Calculated properties

[r²SCAN] trigonal CaMg2P2 in P-3m1: volume = 22 Å³/atom
[r²SCAN] monoclinic BaI4 in P2_1: volume = 46 Å³/atom
[r²SCAN] rhombohedral Li5MgGaAl in R3m: volume = 17 Å³/atom
[r2SCAN+rVV10] orthorhombic SrICl in Pnma: volume = 31 Å³/atom
[r²SCAN] hexagonal Li2Sb in P-62m: volume = 20 Å³/atom; vs experiment: Li2Sb (P-62c): volume 19.83 Å³/atom (diffraction)
[HSE06] CsBiOSe in P4/nmm: volume = 32 Å³/atom
[r²SCAN] rhombohedral NiPdTe2 in R3m: volume = 22 Å³/atom
[r2SCAN+rVV10] trigonal Y2SbO2 in P-3m1: volume = 19 Å³/atom
[r2SCAN+rVV10] orthorhombic LiSrSb in Pnma: volume = 27 Å³/atom; vs experiment: volume 27.29 Å³/atom (diffraction)
[r²SCAN] cubic Ru2ZnSi in Fm-3m: volume = 13 Å³/atom
[r²SCAN] PdBe3 in Pm-3n: volume = 10 Å³/atom
[r2SCAN+rVV10] monoclinic NH4SbS2 in C2/c: volume = 15 Å³/atom
[r²SCAN] orthorhombic Th2PON in Amm2: volume = 20 Å³/atom
[r2SCAN+rVV10] orthorhombic Ba2SnBi2 in Immm: volume = 38 Å³/atom
[r²SCAN] tetragonal TiWS in P4/nmm: volume = 16 Å³/atom
[r2SCAN+rVV10] L12 LaPd3 in Pm-3m: volume = 18 Å³/atom; vs experiment: volume 18.98 Å³/atom (diffraction)
[r²SCAN] LaCuZn4 in P-6m2: volume = 17 Å³/atom
[PBEsol] hexagonal HfZr2 in P6/mmm: volume = 22 Å³/atom
[r2SCAN+rVV10] cubic Cs3PtH in Pm-3m: volume = 34 Å³/atom
[PBEsol] hexagonal Zr2SnB2 in P-6m2: volume = 15 Å³/atom
[r²SCAN] hexagonal Hf5GaSn3 in P6_3/mcm: volume = 21 Å³/atom
[r2SCAN+rVV10] cubic Rb2KScBr6 in Fm-3m: volume = 36 Å³/atom
[PBE] rhombohedral Na5SnSb in R3m: volume = 28 Å³/atom
[r2SCAN+rVV10] CsPbBr3 in P4/mbm: volume = 40 Å³/atom; vs experiment: CsPbBr3 (Pnma): volume 39.66 Å³/atom (293 K, diffraction)
[r²SCAN] cubic PdCd4 in Im-3m: volume = 24 Å³/atom
[r²SCAN] Th2FeSi3 in P6/mmm: volume = 20 Å³/atom
[r2SCAN+rVV10] hexagonal Li4CuCl5 in P6_3mc: volume = 20 Å³/atom
[r2SCAN+rVV10] orthorhombic Rb2Zn3SiP4 in C222: volume = 22 Å³/atom
[r²SCAN] monoclinic Sn3BrF5 in P2_1/c: volume = 20 Å³/atom; vs experiment: volume 19.28 Å³/atom (diffraction)
[r²SCAN] tetragonal Pt5InSi in P4/mmm: volume = 16 Å³/atom
[r2SCAN+rVV10] monoclinic CsTeSe3 in P2_1/c: volume = 34 Å³/atom
[r²SCAN] trigonal Li5In2Al2 in P-3m1: volume = 17 Å³/atom